{"compound": "Ga4NAs3", "space_group": "Cm, monoclinic", "system": "Ge atom occupying an As lattice site (site 2 of 3), with 16.7% germanium", "method": "r2SCAN", "electronic density of states near the Fermi level (within about 0.4 eV) [states/eV per atom]": 0.147}
{"compound": "bcc Fe", "space_group": "Im-3m", "method": "PBE", "unit-cell edge length a [Å]": 2.832, "calculated density [g/cm3]": 8.168, "mean nearest-neighbour (NN) spacing [Å]": 2.452, "shortest interatomic contact [Å]": 2.452, "measured": "a = 2.866 Å (bcc, ferrite phase in carbon steel), density = 7800 kg/m³ (purified)"}
{"compound": "HfSSe", "space_group": "P3m1, trigonal", "system": "atomically thin sheet, 5-layer", "method": "vdW-DF-cx", "theoretical E_gap [eV]": 0.2}
{"compound": "Cs2SnBr2I4", "space_group": "I4/mmm", "system": "Te substituting for Br, 1 in 8", "method": "PBE", "remark": "doubtful: the moment doesn't fit the electron count, so bands are partly filled on this k-mesh", "M_tot per cell [μB]": 1.247, "largest on-site spin moment [μB]": 0.498}
{"compound": "Au2O3", "space_group": "Fdd2", "system": "(010) surface, 12.8 Å film", "method": "HSE06@PBE", "remark": "doubtful: the step to a band edge, which was taken from another method's bands, may not hold here", "theoretical E_gap [eV]": 1.1}
{"compound": "BiSbTe3", "space_group": "R3m, rhombohedral", "method": "r²SCAN+D4", "average volume per atom [Å^3/atom]": 34}
{"compound": "In4Al2SbAs4P", "space_group": "P1, triclinic", "method": "PBEsol", "remark": "doubtful: the gap is so narrow that the bands may be inverted", "reciprocal of the direction-averaged inverse hole effective mass [m_e]": 0.089}
{"compound": "L12-ordered Pd3Ni", "method": "PBEsol", "average volume per atom [Å^3/atom]": 14}
{"compound": "Al3Ga4InSb6As2", "space_group": "Pm, monoclinic", "system": "neutral Sb monovacancy (site 6 of 6), 32-atom simulation cell", "method": "r2SCAN", "theoretical energy separation between the highest filled and lowest empty states [eV]": 0.000}
{"compound": "AlYO3", "space_group": "R-3c, rhombohedral", "system": "(11-20)-oriented surface, film thickness 10.6 Å", "method": "HSE06@PBE", "IP [eV]": 7.7}
{"compound": "orthorhombic TaLaO4", "system": "(010)-oriented surface, film thickness 14.7 Å", "method": "PBE", "IP [eV]": 6.1}
{"compound": "wurtzite ZnO", "space_group": "P6_3mc, hexagonal", "system": "(10-10)-oriented surface, film thickness 11.4 Å", "method": "RPBE", "IP [eV]": 5.7, "measured": "ionisation energy = 7.82 eV ((10-10) face)"}
{"compound": "CoZnOS", "space_group": "P3m1", "method": "PBEsol", "unit-cell edge length a [Å]": 3.437, "unit-cell parameter c [Å]": 5.683, "calculated density [g/cm3]": 4.923, "mean nearest-neighbour (NN) spacing [Å]": 2.039, "shortest interatomic contact [Å]": 1.947}
{"compound": "beta-WP2", "system": "(010)-oriented surface, film thickness 5.5 Å", "method": "LDA", "electronic density of states near the Fermi level (within about 0.2 eV) [states/eV per atom]": 0.812}
{"compound": "white tin (Sn)", "system": "(110)-oriented surface, film thickness 12.4 Å", "method": "PW91", "remark": "doubtful: it includes the strain energy of another functional's geometry", "specific surface energy [J m-2]": 0.5, "measured": "Sn (I41/amd): mean surface energy = 0.68 J/m² (solid at melting point)"}
{"compound": "Si2CGe", "space_group": "P3m1, trigonal", "method": "LDA", "electronic density of states near the Fermi level (within about 0.4 eV) [states/eV per atom]": 0.153}